DFT results

With r²SCAN+U, we obtain for LT-LiCoO₂ a shear modulus of 114 GPa and a Young's modulus of 281 GPa. In experiments on LiCoO2 (R-3m), the shear modulus is 80 GPa (pulse-echo ultrasound) and the Young's modulus is 191 GPa (nanoindentation). With DFT (r2SCAN), we obtain for In (space group R3̄m) a density of 7.19 g/cm³, a cohesive energy of 2.40 eV/atom and a states at Fermi level of 0.435 per eV per atom. In the lab, In (I4/mmm) shows a cohesive energy of 238.1 kJ/mol (enthalpy of formation of monatomic gas at 298 K). In the lab, In (face-centred tetragonal, I4/mmm) shows a density of 7.31 g/cm³ (293 K). With r²SCAN+D4, we obtain for 1T-VSe2 (space group P-3m1) a barrier to sliding of 2.12 meV/Å² and a barrier to sliding, at the harder gap if there are two of 2.12 meV/Å². Calculations on Fe₃Pd₂Pt (space group Cmmm) with DFT (r2SCAN) yield a largest atomic moment of 3.29 μB, a magnetisation of 1.50 T, a size of the spin polarisation at Fermi level of 60 % and a lead of parallel spins over the best other order of 68 meV per magnetic atom. Calculations on GeSiN₂S (space group C2) with r²SCAN+rVV10 yield a density of 3.60 g/cm³ and a cohesive energy of 5.00 eV/atom. Calculations on ZnGe₂P₂ (space group P2) with r²SCAN+rVV10 yield a magnetic moment of 0.00 μB/atom. Calculations on CaMg₆V₅O₁₂ (space group Cm) with r²SCAN+U yield a largest atomic moment of 2.22 μB, a magnetisation of 0.00 T and a lead of parallel spins over the best other order of -193 meV per magnetic atom. Calculations on BaLa₂MoO₆ (space group P2₁) with DFT (r2SCAN) yield a volume of 15.5 Å³/atom. Calculations on MgZn12Sc11O12 (space group P-1) (no spin) with DFT (r2SCAN) yield a formation energy of -2.20 eV/atom. Calculations on ScNiC₂ (space group Amm2) with DFT (r2SCAN) yield a density of 5.01 g/cm³, an energy above competing phases of -11 meV/atom, a cohesive energy of 6.36 eV/atom and a states at Fermi level of 0.29 per eV per atom. With r²SCAN+U, we obtain for a (401̄)-oriented Cu₂NiCl₆ surface (space group C2/m) a surface energy of 0.09 J/m2. With DFT (r2SCAN), we obtain for Hf₅Fe₂Cu (space group P3m1) a magnetic moment of 0.43 μB/atom. Calculations on NaFeO₂ (space group P3₁21) with hybrid DFT (HSE06) yield a formation energy of -1.75 eV/atom. When Na2Fe2O4 (phase not stated) is measured, the formation enthalpy is -1330.5 kJ/mol (298 K). Calculations on SbI (space group P2₁/m) (no spin) with r²SCAN+rVV10 yield a volume of 40.2 Å³/atom. Calculations on CoGa₂VTe₆ (space group Pc) with r²SCAN+rVV10 yield a largest atomic moment of 2.19 μB, a magnetisation of 0.00 T, a size of the spin polarisation at Fermi level of 0.00 % and a lead of parallel spins over the best other order of -7 meV per magnetic atom. Calculations on Ti₂SnO₆ (space group Pca2₁) with r²SCAN+rVV10 yield a density of 5.37 g/cm³, an energy above competing phases of 16 meV/atom and a cohesive energy of 6.27 eV/atom.